Calculated properties

DFT-LDA gives an ultrathin sheet of palladium(II) selenite (PdSeO3) (space group P21/m) (1 monolayer) (remark: doubtful: it includes the strain energy of another functional's geometry) an E_form of -0.78 eV/atom. PET-OMat-S (machine-learned potential) gives gallium(III) antimonide (GaSb) a polycrystalline shear modulus in the Voigt-Reuss-Hill approximation of 30.07 GPa, a Young's modulus (Voigt–Reuss–Hill average) of 73.96 GPa, an elastic constant C11 of 74.12 GPa, an elastic constant C12 of 31.41 GPa, an elastic constant C44 of 37.81 GPa and a polycrystalline Poisson's ratio ν (Hill average) of 0.230. Experimentally, GaSb (F-43m) has a shear modulus of 34.2 GPa (isotropic average of measured elastic constants), a Young's modulus of 76 GPa (cubic, 298 K), a C11 of 88.39 GPa (298 K, ultrasonic wave velocities), a C12 of 40.26 GPa (zincblende, 298 K), a C44 of 43.3 GPa (single crystal, 298 K, adiabatic) and a Poisson's ratio of 0.31 (zincblende). GGA-PBE gives TaIrSi2 (space group Pmn21) a lattice parameter a of 4.119 Å, a length of lattice vector b of 5.598 Å, a unit-cell parameter c of 5.029 Å, a ρ of 12.30 g/cm³, a mean NN distance of 2.541 Å and a shortest interatomic contact of 2.515 Å. GGA-PBEsol gives the (100) surface of In5P3Bi2 (space group I-4m2) (8.8 Å thin film) an electron affinity χ of 4.17 eV. HSE gives the (110) surface of rock-salt barium monotelluride (space group Fm-3m) (12.3 Å thin film) a calculated bandgap of 1.94 eV. GGA-PBEsol predicts that the (001) surface of MnP-type nickel monosilicide (8.4 Å thin film) has an E_vac − EF of 4.59 eV. In experiments on NiSi (Pnma), the work function is 4.7 eV. HSE06@PBE predicts that the (111) surface of elemental silicon (Si) (H-capped slab of thickness 12.6 Å) has a calculated direct band gap of 2.410 eV. As measured, bulk Si (Fd-3m) has a smallest direct gap of 3.48 eV. GGA-PBE gives an ultrathin sheet of Bi2Sb2S3Te3 a lattice parameter a of 4.165 Å, a length of lattice vector b of 7.253 Å and a distance between the outermost atomic planes of 7.413 Å. GGA-PBEsol predicts that W_Ti in TiMoAl6 (space group P4/mmm) (doped at 1 in 4, biaxially strained by -1.2% in the (001) plane) has a ΔE_sub of 1.05 eV. MACE-MPA-0 (machine-learned potential) gives HfZrGe2O8 (space group I-4m2) a volume of 12.0 A^3/atom. PBE0 gives cubic tin monotelluride a calculated bandgap of 0.90 eV. In the lab, it shows a band gap of 0.18 eV (rock salt). GGA-PBEsol predicts that the (100) surface of ordered PdGe0.5Si0.5 (space group Pmn21) (5.2 Å thin film) has a surface energy σ of 1.40 J/m^2. GGA-PBE gives the (001) surface of B1 caesium iodide (15.3 Å thin film) a VBM depth below vacuum of 5.43 eV. In the lab, CsI (Pm-3m) shows an ionisation energy of 6.45 eV (photoelectric threshold). vdW-DF-cx predicts that the (110) surface of BPC2 (space group P2221) (8.6 Å thin film) has an electron affinity χ of 4.76 eV. PBE+D3(BJ) predicts that neutral Se_Te (site 3 of 4) in Ga4Te2SeS (space group P3m1) (supercell size: 48 atoms, reference: pure elements) has a defect formation enthalpy ΔHf of -0.64 eV. PET-OMAD-S (machine-learned potential) gives the (110) surface of cubic BAs (space group F-43m) (8.5 Å film) a surface energy σ of 1.62 J/m^2.